DFT results

Within LDA, cubic GeSe is found to have a G_Hill of 52.37 GPa, an aggregate Young's modulus Y (VRH) of 126.0 GPa, an elastic stiffness coefficient c11 of 198.3 GPa, an elastic stiffness coefficient c12 of 6.75 GPa, an elastic stiffness coefficient c44 of 34.12 GPa and a VRH Poisson's ratio of 0.203. cubic PbZrO3 (Pm-3m) was studied in AM05, where its theoretical band gap equals 2.4 eV. Within rigid-ion Morse (force field), monoclinic Si2GeO6 (C2) is found to have a V/N of 14 Å³/atom. trigonal TiSnS3Se (P3m1) was studied in r2SCAN+D3(BJ), where its CBM effective mass equals 0.81 mₑ. tetragonal Ti2CO2 (I-4m2) was studied in LDA, where its theoretical minimum direct band gap equals 0.687 eV. hexagonal Y2O3 (P-3m1) was studied in MACE-MPA-0 (machine-learned potential), where its compression modulus equals 143 GPa. Experiment gives Y2O3 (Ia-3) a bulk modulus of 146 GPa (powder, equation of state). Within r²SCAN, trigonal CoAl2 (P-3m1) (2 GPa) is found to have an electronic DOS in a window of about ±0.2 eV centered on the Fermi energy of 0.443 states/eV per atom, a DOS spin polarization near EF of -21.18 % and a maximum local spin moment of 0.963 Bohr magnetons. rhombohedral HfSnO4 (R-3m) was studied in r²SCAN, where its ΔHf equals -2.7 eV per atom.